Calculated properties

Q: What does PBEsol give for Se1 Te1 Zn2 (R3m, #160) ((0001) plane strained biaxially by -2%)?
A: The V/N is 24.3 A^3/atom.

Q: What does r²SCAN give for C1b MnPtSb (remark: without LO-TO splitting)?
A: The highest phonon wavenumber at q = 0 (without LO–TO splitting) is 177 1/cm.

Task: estimate the PBE+D3(BJ) result for α-lithium aluminium oxide.
Answer: calculated minimum direct energy gap 6.312 eV

Task: estimate the PBE+D3(BJ) result for Hf3 Se5 Te3 Zr1 (Pm, #6) ((001) plane strained biaxially by -1.5%).
Answer: a-axis lattice constant 6.428 Å, unit cell dimension b 3.733 Å, cell length c 12.72 Å, crystal density 7.638 g/cm³, average nearest-neighbor distance 2.705 Å and minimum first-shell distance around Hf 2.640 Å

Q: What does PBE give for Cs1 H2 Rb1 (P4/mmm, #123)?
A: The CBM effective mass is 0.50 m0.

Task: estimate the PBE result for Co1 Fe1 Mn1 Ni1 (P4mm, #99) (remark: doubtful: it includes the strain energy of another functional's geometry).
Answer: E_form 0.05 eV/atom

Q: What does PBEsol give for a 2D sheet of Al1 B1 P2?
A: The lowest zone-center optical phonon frequency (negative if imaginary) is -66.52 1/cm.

Q: What does MACE-MPA-0+D3(BJ) (machine-learned potential) give for Ga1 In1 S1 Se1 (R3m, #160) (-1.5% axial strain in the [11-20] direction)?
A: The E_strained − E_unstrained is 1.362 meV atom⁻¹ and the σ (uniaxial, tension positive) is -1.117 GPa.

Task: estimate the LAK result for Ba2 H8 Pb1 Sn1 (P4mm, #99).
Answer: calculated minimum direct energy gap 0.482 eV

Q: What does PBE give for C1 Hf1 N2 Zr2 (I4mm, #107) ((001) plane strained biaxially by +1.6%)?
A: The a-axis lattice constant is 3.311 Å, the cell length c is 13.81 Å, the crystal density is 8.794 g/cm³, the average nearest-neighbor distance is 2.287 Å, the minimum first-shell distance around Zr is 2.293 Å and the maximum distance from Zr to its first-shell neighbors is 2.345 Å.

Task: estimate the LDA result for C14 Laves phase TiFe2 ((0001) plane strained biaxially by -0.8%).
Answer: V/N 11.4 A^3/atom
In experiments on unstrained TiFe2 (P63/mmc), the volume is 12.89 Å³/atom (diffraction).

Task: estimate the PBEsol result for Li2 Pb1 Si1 (P63/mmc, #194) (pressurized to 2 GPa).
Answer: V/N 20.5 A^3/atom